Simulation summary

Task: estimate the DD-r2SCANH result for ScGaAlN3 (Imm2) (at 2.5 GPa).
Answer: calculated minimum vertical band gap 3.647 eV

Task: estimate the PBEsol result for ordered Cd₀.₇₅Hg₀.₂₅S₀.₅Se₀.₅ (R3m, #160).
Answer: calculated minimum vertical band gap 0.160 eV

Q: What does HSE06 give for LiYSSe (R3m, #160)?
A: The calculated minimum vertical band gap is 3.791 eV.

Task: estimate the HSE06 result for ordered RbCuS₀.₅Se₀.₅ (Amm2, #38) (in the unit cell of Cs₂Cu₂SSe).
Answer: calculated minimum vertical band gap 2.530 eV

Task: estimate the HSE06 result for ordered Zn₀.₅Cd₀.₅At₂ (P222₁, #17).
Answer: calculated minimum vertical band gap 2.580 eV

Task: estimate the GW (G0W0 from r2SCAN) result for stannous oxide (Pmn2₁, #31).
Answer: calculated minimum vertical band gap 3.140 eV
In experiments on SnO (P4/nmm), the smallest direct gap is 2.27 eV.

Q: What does HSE06 give for Na₃WO₃F₃ (R3, #146) (ε_[0001] = +1.2%, uniaxial)?
A: The calculated minimum vertical band gap is 6.369 eV.

Task: estimate the GW (G0W0 from r2SCAN) result for germania (I4/m, #87).
Answer: calculated minimum vertical band gap 5.650 eV
As measured, GeO2 (rutile, P42/mnm) has a band gap of 4.68 eV (10 K, optical absorption).

Task: estimate the DD-r2SCANH result for SrCaMgP₂ (strontium calcium magnesium phosphide) (Cmc2₁, #36).
Answer: calculated minimum vertical band gap 2.448 eV

Task: estimate the WC result for LaSc₃O₆ (lanthanum scandium oxide) (R3̄, #148) (in the unit cell of YSc₃O₆).
Answer: calculated minimum vertical band gap 4.141 eV

Q: What does QSGW give for w-boron nitride (-4.5% strain along [112̄0], no Poisson relaxation)?
A: The calculated minimum vertical band gap is 10.71 eV.
Experiment gives BN (hexagonal (layered), P63/mmc) a smallest direct gap of 6.42 eV (film, 300 K, photocurrent excitation spectroscopy).

Q: What does r2SCAN give for In₅AlSb₆ (indium aluminum antimonide) (R3, #146)?
A: The calculated minimum vertical band gap is 0.350 eV.